Computed values

| Compound | Space group | System | lab value | Theory | Remark | Result |
|---|---|---|---|---|---|---|
| NaBiSSe (100) surface | Pmn21 | 8.4 Å thin film | - | PBE+D3(BJ) | - | ionization energy 4.51 eV |
| HfTi2N3 | I4/mmm | V_{Hf}⁰, supercell of 30 atoms | - | optB88-vdW | - | electronic DOS in a window of about ±0.4 eV centered on the Fermi energy 0.341 states/eV per atom |
| TiNbCuAl5 | P4/mmm | Ta_{Nb}, sublattice concentration 1/4 | - | LAK | - | electronic DOS in a window of about ±0.4 eV centered on the Fermi energy 0.624 states/eV per atom |
| beta-yttrium disilicate (110) surface | C2/m | 16.1 Å thin film | - | LDA | - | computed energy band gap 4.26 eV |
| InGaS3 | R32 | (10-10) surface, 7.4 Å film | - | vdW-DF-cx | doubtful: it includes the strain energy of another functional's geometry | E_surf 0.25 J/m² |
| HfSiC2 | P63mc | Si_{C}⁰ (next to 1 Hf and 3 Si), supercell of 32 atoms | - | PBEsol | - | average displacement of first-nearest-neighbor atoms away from the defect site 0.292 angstrom; largest atomic shift in the host crystal 0.740 angstrom |
| YRu3AlSi | P-6m2 | Lu_{Y}, sublattice concentration 1/6 | - | PBEsol | - | electronic DOS in a window of about ±0.4 eV centered on the Fermi energy 0.923 states/eV per atom |
| HfSSe | P3m1 | nanosheet, 1 monolayer | - | LDA | doubtful | CBM depth below vacuum 5.39 eV |
| ferric oxide | R-3c | - | volume 10.06 Å³/atom (diffraction) | PBE | - | average volume per atom 8.8 A^3/atom |
| In5Ga3Te2Se2S4 | P3m1 | - | - | PBE+D3(BJ) | - | ΔH_f -0.47 eV per atom |
| SnGe3Si8 | P1 | - | - | r2SCAN | doubtful | m_e* 0.26 m_0 |
| K5Cl3Br2 | C2/m | (100) surface, 6.6 Å film | - | r2SCAN | - | ⟨d_NN⟩ 2.985 angstrom; separation of the film's two opposite outermost atomic planes 4.941 angstrom; minimum interatomic distance 2.894 angstrom |
| GeBiSbTe4 | R3m | nanosheet, layer count 2 | - | LDA | - | energy of cleavage 0.38 J/m² |
| In4PAs2Sb | Pmm2 | neutral In vacancy (next to 2 As and 2 P), 32-atom cell | - | HSEsol | doubtful | total spin magnetic moment of the cell 3 Bohr magnetons |
| PtAuSn6Ge2 | P1 | - | - | PBE | doubtful | electronic DOS in a window of about ±0.4 eV centered on the Fermi energy 0.397 states/eV per atom |
| zinc-blende ZnS (110) surface | F-43m | 15.2 Å thin film | bulk ZnS (zinc blende, F-43m): band gap 3.68 eV (direct, bulk) | PBE | - | computed energy band gap 2.39 eV |
| quartz-type germanium dioxide (0001) surface | - | 7.6 Å thin film | - | PBE+D3(BJ) | - | CBM depth below vacuum 5.51 eV |
| ordered Ge0.5Si0.5C | R3m | Ga_{Si}, sublattice concentration 1/7 | - | PBE | - | cell parameter a 3.177 angstrom; c 16.37 angstrom; volumetric strain based on volume per atom 0.964 % |
| ordered Ge0.5Si2.5N4 | I-4 | C_{N} (next to 1 Ge and 2 Si), sublattice concentration 1/16 | - | PBEsol | doubtful: it includes the strain energy of another functional's geometry | ΔE_sub 3.23 eV |
| Ge2SiN4 | I-42d | Ga_{Ge}, sublattice concentration 1/8 | - | SevenNet-l3i5 (machine-learned potential) | - | ΔE_sub 0.26 eV |
| Ga2AlP2Sb | Imm2 | neutral Ga vacancy (next to 4 P), under -2.25% of biaxial strain in the (001) plane ({001} on the underlying tetragonal axes), 30-atom cell, from the pure elements | - | PW91 | doubtful: it includes the strain energy of another functional's geometry | ΔE_f 2.71 eV |
| ordered GaSe0.875S0.125 | P1 | H_{i}⁰, supercell of 32 atoms | - | PBE+D3(BJ) | - | largest atomic shift in the host crystal 0.520 angstrom |
| NaSrPbLaTi4O12 | P-42m | - | - | MACE-MPA-0 (machine-learned potential) | - | ΔH_f -3.02 eV per atom |
| gallium phosphide | - | (11-20) thin film, ~8 Å thick, outermost P replaced by As | - | PBEsol | - | CBM depth below vacuum 3.79 eV |